Computed values

* Al$_{2}$IrCo (P4/mmm), (2,2) superlattice: GGA-PBEsol theoretical electronic band gap 0.00 eV
* MoTaN (P4/nmm): GGA-PBEsol theoretical electronic band gap 0.00 eV
* InGaSeS (P3m1): r2SCANh theoretical electronic band gap 1.75 eV
* NbTaN$_{2}$ (Pbcm), (2,2) superlattice: r2SCAN-L theoretical electronic band gap 0.00 eV
* AlLu$_{3}$O (Pm$\bar{3}$m): r2SCAN-L theoretical electronic band gap 0.00 eV
* ZnPbSeTe, sheet: DFT-LDA theoretical electronic band gap 1.01 eV
* CuCaSb (F$\bar{4}$3m): r2SCAN+D4 (remark: doubtful: the gap is so narrow that the bands may be crossed or inverted) theoretical electronic band gap 0.04 eV
* PbSn$_{2}$GaIr$_{4}$ (P$\bar{6}$m2), (1,1) superlattice: HSE theoretical electronic band gap 0.00 eV
* B$_{2}$AsP (P$\bar{4}$m2), (4,4) superlattice: mBJ theoretical electronic band gap 1.47 eV
* ScSbIn$_{2}$O$_{6}$ (R3), (2,2) superlattice: HSE theoretical electronic band gap 2.48 eV
* Nb$_{2}$Se$_{3}$ (P2$_{1}$/m): GFN1-xTB (tight binding) theoretical electronic band gap 0.00 eV [observed: band gap 0 eV (a metal, no gap)]
* GaMgTi (P6$_{3}$/mmc): WC theoretical electronic band gap 0.00 eV
* Ru$_{3}$Ir$_{3}$Nb$_{2}$ (P$\bar{6}$m2), (1,1) superlattice: HISS+SOC theoretical electronic band gap 0.00 eV
* Ca2Pt2Al (Immm): GGA-PBEsol theoretical electronic band gap 0.00 eV
* MgTiO3 (Cmcm): HSE theoretical electronic band gap 3.57 eV [observed: MgTiO3 (R-3): band gap 3.7 eV (298 K)]
* AlScN$_{2}$ (Pmc2$_{1}$): HSE theoretical electronic band gap 2.92 eV
* SnPbCdZnK$_{2}$Rb$_{2}$ (Cm), (1,1) superlattice: GGA-PBEsol theoretical electronic band gap 0.15 eV
* CdPbSTe (R3m): AM05 theoretical electronic band gap 0.48 eV
* AuAgSr$_{2}$Ba$_{2}$O$_{4}$F$_{2}$ (Cm), (2,2) superlattice: HSE theoretical electronic band gap 3.81 eV
* orthorhombic NiTiSi: HSE theoretical electronic band gap 0.00 eV
* FeRuAl2 (P4/mmm): PBEsol+DMFT theoretical electronic band gap 0.00 eV
* ZnAuAgGeTe$_{4}$ (P2), (2,2) superlattice: HSE theoretical electronic band gap 0.39 eV
* wurtzite germanium carbide (P6$_{3}$mc): evGW0@r2SCAN theoretical electronic band gap 3.29 eV
* Al$_{4}$IrCu (P4/mmm), (1,1) superlattice: HSE theoretical electronic band gap 0.00 eV
* tiemannite (mercuric selenide): HSE theoretical electronic band gap 0.00 eV [observed: band gap 0.0 eV (zero-gap material)]
* Sc4RuCu2Ga (R-3m): PBEsol+DMFT theoretical electronic band gap 0.00 eV
* PtPdTm$_{2}$Sb$_{2}$ (P$\bar{4}$m2), (1,1) superlattice: HSE12 (remark: doubtful: the cells may be in different spin or electronic states, so their differences needn't come from the stated change) theoretical electronic band gap 0.46 eV
* InAlTi$_{2}$N (P2/c), (2,2) superlattice: r²SCAN theoretical electronic band gap 0.00 eV
* AlSe (aluminum monoselenide) (I4/mmm): AM05 theoretical electronic band gap 0.19 eV
* PbPdS (Pca2$_{1}$): HSE theoretical electronic band gap 0.00 eV
* AgCuO$_{3}$ (P2), (2,2) superlattice: GW (G0W0 from r2SCAN) (remark: doubtful: differences from other cells or methods may come from unequal k-meshes, smearings or other settings) theoretical electronic band gap 1.02 eV
* MgCaSbI, sheet, double layer, interlayer rotation 180°, I–I eclipsed across the interface: r2SCAN+D3(BJ) theoretical electronic band gap 1.88 eV